Simulation summary

| Formula | Symmetry | Method | Result | expt. |
|---|---|---|---|---|
| monoclinic magnesium zinc nickel oxide Mg2ZnNi3O6 | C2/m, #12 | r²SCAN | atomic volume 9.2 Å^3/atom | - |
| cubic intermetallic Mn3Al | Fm-3m, #225 | r²SCAN | modulus of rigidity (G) 42 GPa; modulus of elasticity 109 GPa | - |
| MoPtAl6 | Pmn21 | r²SCAN | formation energy per atom -0.33 eV atom⁻¹ | - |
| monoclinic Ga(OH)F2 | C2, #5 | r2SCAN+rVV10 | theoretical energy band gap 4.75 eV | - |
| PdCrO2 | R-3m | r2SCAN+U | net spin moment 0.00 μ_B/atom | - |
| Na3AlP2 | Ibam | LAK | atomic volume 22.1 Å^3/atom | volume = 22.63 Å³/atom (diffraction) |
| monoclinic magnesium nickel hydride (Mg2NiH4) | C2/c, #15 | r²SCAN | mass per unit volume 2.77 g/cm3; energy relative to the most stable decomposition products -57 meV/atom; cohesive energy 2.79 eV atom⁻¹ | density = 2.72 g/cm³ |
| tetragonal barium manganese ruthenium oxide Ba2MnRuO6 | I4/mmm, #139 | r2SCAN+U | formation energy per atom -2.33 eV atom⁻¹ | - |